Simulation summary

Compound	Space group	System	Functional	Atomic volume [Å³/atom]	measured
indium gallium aluminum phosphide (InGaAlP3)	P3m1, no. 156	+1% biaxial strain in the (0001) plane	PBEsol	22	-
zinc metastannate	R3c, no. 161	+3% biaxial strain in the (0001) plane	r2SCAN	12	-
ZnBe3O3Se	Pm, no. 6	-0.75% uniaxial strain along [100]	PBE	11	-
WMo3N4	P-6m2	+3% biaxial strain in the (0001) plane	PBE	11	-
hafnium tungsten oxide (HfWO4)	Pc, no. 7	-	SevenNet-l3i5 (machine-learned potential)	12	-
gallium aluminum arsenide (GaAlAs2)	P3m1, no. 156	-	PBEsol	23	-
Mn3ZnO4	R-3m	-	PBEsol	10	-
TiZrS2Se2	P3m1, no. 156	-3% biaxial strain in the (0001) plane	MACE-MPA-0+D3(BJ) (machine-learned potential)	21	-
PbWS2Se2	Cm	-	rVV10	25	-
half-Heusler FeVSb	-	-	LDA	15	-
PbSnO3	Pm-3m	at 5 GPa	WC	13	PbSnO3 (Fd-3m) at ambient pressure: volume 15.39 Å³/atom (diffraction)
Ge2O3	Cmcm	-	rev-vdW-DF2	12	-